Formula & Symmetry & System & Functional & Remark & net magnetic moment μ [Bohr magnetons per atom] & measured \\
\hline
CoPd$_{2}$(0 0 1) slab & Immm & film thickness 8.1 Å & BEEF-vdW & - & 0.93 & - \\
CoSi & Pnma & (100) surface, 5.3 Å film & r2SCAN+rVV10 & - & 0.56 & - \\
YCu$_{2}$O$_{4}$ & I4$_{1}$/a & - & HSE06 & - & 0.14 & - \\
CrMnIrSi & - & slab model of the (110) surface, t ≈ 8 Å, outermost Cr atoms replaced with V & PBEsol & doubtful & 0.34 & - \\
EuNiSi$_{2}$(0 0 1) slab & Cmcm & film thickness 4.0 Å & PBEsol & not the ground state & 1.79 & - \\
NiCu & - & (001) film, about 12 Å thick, with Mn for the outermost Cu & PBEsol & - & 0.72 & - \\
Ni$_{3}$Fe & P4/nmm & - & SOGGA & - & 1.10 & Ni3Fe (Pm-3m): saturation moment per atom = 1.183 μB (magnetic induction) \\
ZnMoF$_{6}$ & C2/m & 2D form, 2-layer-thick film & HSE06 & - & 0.25 & - \\
GdVO3 & Pnma & (001) surface, 7.9 Å film & HSE06 & not the ground state & 1.80 & - \\
Pd3Ni & I4/mmm & - & HSE06 & doubtful: the run may have ended in a false, metastable or unconverged electronic or spin state & 0.49 & - \\
LaCr$_{2}$P$_{2}$(1 0 1) slab & I4/mmm & film thickness 3.6 Å & rMS-RPBEl & - & 0.26 & - \\
MnFe$_{4}$Co(11-20) slab & P3m1 & film thickness 7.3 Å & PBEsol & doubtful & 0.97 & - \\
Ta$_{2}$VO$_{6}$(11-20) slab & P-31m & film thickness 10.3 Å & HSE12s & - & 0.33 & - \\
layered perovskite K$_{2}$NiF$_{4}$ & - & - & LDA+U+SOC & not the ground state & 0.28 & - \\
TiCuAgF$_{8}$ & P3m1 & - & mBEEF & - & 0.09 & - \\
USbS(1 0 0) slab & P4/nmm & film thickness 10.0 Å & PBEsol & - & 0.79 & - \\
CrRh8 & - & (100) film, about 8 Å thick ({110} on the underlying cubic axes), with Co for the outermost Rh & PBEsol & doubtful & 0.63 & - \\
CrIr(1 0 1) slab & P4/mmm & film thickness 6.4 Å & PBEsol+SOC & doubtful & 0.33 & - \\
Fe$_{2}$O$_{3}$ & R-3c & - & WC & - & 0.40 & saturation moment per atom = 0.002 μB (α (hematite), in a saturating field, along perpendicular to [111], weak ferromagnetic moment of canted antiferromagnet) \\
Mg$_{2}$Ga$_{2}$AlVS$_{6}$Se$_{2}$ & Cm & - & MVS & - & 0.14 & - \\
Pd$_{6}$Cu$_{5}$Ge & - & slab model of the (010) surface, thickness: approx. 13 Å, indexing: ordered cell, substitution: Ni for outermost Cu & PBEsol & - & 0.11 & - \\
Cs$_{2}$NaMnH$_{6}$(11-20) slab & P-3m1 & film thickness 9.3 Å & PBEsol & - & 0.20 & - \\
RhNi$_{3}$(1 1 1) slab & Pm-3m & film thickness 8.2 Å & r2SCAN+rVV10 & - & 0.93 & - \\
Ba$_{3}$EuTi$_{4}$O$_{10}$ & I4/mmm & - & HSE06 & - & 0.40 & - \\
RbCrSe2 & R3m & (11-20) surface, 7.6 Å film & SCAN+rVV10 & - & 0.75 & - \\
MnFe$_{5}$Co$_{2}$(0 1 0) slab & Cmm2 & film thickness 5.9 Å & PBEsol & doubtful: the cells may be in different spin or electronic states, so their differences needn't come from the stated change & 2.09 & - \\
Ag2Cr2SiS6 & C2/m & (010) surface, 10.2 Å film & HSE12 & not the ground state & 0.55 & - \\
L10 FeNi & P4/mmm & - & r2SCAN & - & 1.71 & Fe0.5Ni0.5 (alloy, Fm-3m): saturation moment per atom = 1.56 μB (single crystal, 300 K, disordered, volume magnetization) \\
RuNi$_{2}$Cu(11-20) slab & R3m & film thickness 7.7 Å & r2SCAN & doubtful & 0.65 & - \\
Fe$_{3}$Si$_{4}$(0 0 1) slab & C2/m & film thickness 13.3 Å & r2SCAN & - & 0.68 & - \\
CrTaC$_{2}$(1 1 0) slab & P4/mmm & film thickness 6.5 Å & v2-sregTM & doubtful & 0.43 & - \\
Ti$_{3}$Mo$_{2}$Co & P4/mmm & - & optB88-vdW & - & 0.03 & - \\